First-principles data

GeSi6C7 (I-4m2), on the lattice of SnSi6C7 | HSE06 | theoretical direct gap Eg,dir 2.369 eV
monoclinic Bi4S4I3Cl (Cm) | rVV10 | lowest zone-centre optic mode frequency (negative when imaginary) 18.69 cm-1
Cd2HgMgTe4 (Pmm2) | LDA | mean atomic volume 32.6 Å³/atom
rhombohedral NaAlSe2 (R-3m) | PBEsol | static dielectric constant 13.5
rhombohedral Pb3SiO6 (R-3) | TASK | theoretical direct gap Eg,dir 1.542 eV
tetragonal V2MoRu (P4/mmm) | HSE12s | density of electronic states g(E) within roughly 0.2 eV on either side of the Fermi level 0.334 states/eV per atom | Fermi velocity averaged over the Fermi surface 5.190 10⁵ m/s
CdGaAsSe (R3m) | r2SCAN+rVV10 | theoretical direct gap Eg,dir 0.651 eV
rhombohedral LaAlIn2O6 (R-3) | PBEsol | Hill shear modulus 61.89 GPa | E_Hill 160.5 GPa | elastic constant C11 258.4 GPa | elastic constant C12 103.6 GPa | elastic constant C13 68.29 GPa
Li2CdGeS3Se (Cm) | SevenNet-0 (machine-learned potential) | E_form -0.83 eV/atom
tetragonal ordered Sn2.5Ge0.5C2 (I-4m2) | PET-MAD-S 1.6 (machine-learned potential) | mean atomic volume 18.1 Å³/atom
monoclinic SrCaMgSe3 (C2/c) | PBEsol (remark: doubtful: the cell and its end members may not have kept one structure) | E_mix (ref. Ca2MgSe3 and Sr2MgSe3, both Immm) 6.959 meV per atom
monoclinic Zr6ScGa2P3 (C2/m) | HSE06 | K0 98 GPa
tetragonal Sr4SbTe2Cl (I4/mmm), -2.4% biaxial strain in the (100) plane | PBEsol (remark: doubtful) | static dielectric constant 18.7
tetragonal Cu2ZnGeTe4 (I-4), +1% uniaxial strain along [100] | r2SCAN+D3(BJ)-ATM | strain energy per atom 0.400 meV per atom | stress along the uniaxial loading direction (positive for tension) 0.484 GPa
Pb2SrS3 (P-3m1) | WC (remark: doubtful: it includes the strain energy of another functional's geometry) | E_form -1.10 eV/atom
tetragonal CaPb4Se4S (I4/m) | PET-OMat-S (machine-learned potential) | K0 48 GPa
monoclinic Y2Fe2CSi2 (C2/m), at 4.5 GPa | PBEsol | theoretical band-gap energy 0.00 eV [experiment: Y2Fe2CSi2 (C2/m) at ambient pressure: band gap = 0 eV (a metal, no gap)]
tetragonal Rb2ZnSnTe4 (I-42m) | HSE06 | mean atomic volume 36.4 Å³/atom
Cu2MgCl4 (P-42m) | PBEsol | theoretical direct gap Eg,dir 1.615 eV
monoclinic Ba4Pd3PtTe4 (C2) | PBEsol | E_form -1.18 eV/atom
orthorhombic MnInNO (Pmc21) | MACE-MPA-0 (machine-learned potential) (remark: not the ground state) | mean atomic volume 15.4 Å³/atom
AlPt (P4/mmm) | vdW-DF-C09 | density of electronic states g(E) within roughly 0.4 eV on either side of the Fermi level 0.332 states/eV per atom
tetragonal TiMoCo6 (P4/mmm) | HISS | density of electronic states g(E) within roughly 0.2 eV on either side of the Fermi level 0.310 states/eV per atom
rhombohedral ordered In0.5Ga0.5N (R-3m), +0.8% biaxial strain in the (10-10) plane | r2SCAN | ε⊥ (normal to the (10-10) plane) -0.608 %
rhombohedral CdZr2N (R-3m) | PBEsol | K0 130 GPa
trigonal BaAu2Te2 (P-3m1) | optB88-vdW (remark: doubtful: it includes the strain energy of another functional's geometry) | E_form -0.61 eV/atom
PbNbO3 (Pm-3m) | AM05 | mean atomic volume 13.2 Å³/atom
orthorhombic silver orthothiophosphate (Pmn21) | r2SCAN+D3(BJ) | mean atomic volume 20.8 Å³/atom [experiment: volume = 21.32 Å³/atom (diffraction)]
triclinic Ca2Bi2O7 (P-1) | r2SCAN+rVV10 | mean atomic volume 15.8 Å³/atom
ZrSnTe4 (P2/m) | rVV10 | K0 30 GPa
hexagonal Cd2WMoN4 (P-6m2) | PBEsol | E_form -0.19 eV/atom
YZnAsS (R-3m) | LDA | mean atomic volume 20.6 Å³/atom